## monoclinic nickel tungstate, ferromagnetic (001) planes stacked antiferromagnetically
r2SCAN results
unit cell dimension a: 4.586 angstrom
lattice parameter b: 5.662 angstrom
unit-cell edge length c: 4.918 angstrom
mass per unit volume: 7.971 g/cc
average nearest-neighbor distance ⟨dNN⟩: 1.883 angstrom
expt.: NiWO4 (P2/c): a = 4.6, b = 5.666, c = 4.912 Å (powder X-ray diffraction, on the paper's own axes)

## Ag3Cu3Sn2 (Amm2), -1% biaxial strain in the (010) plane
PBE results
unit cell dimension a: 4.483 angstrom
lattice parameter b: 5.984 angstrom
unit-cell edge length c: 10.22 angstrom
mass per unit volume: 9.101 g/cc
average nearest-neighbor distance ⟨dNN⟩: 2.749 angstrom
shortest center-to-vertex distance in the Cu coordination polyhedron: 2.645 angstrom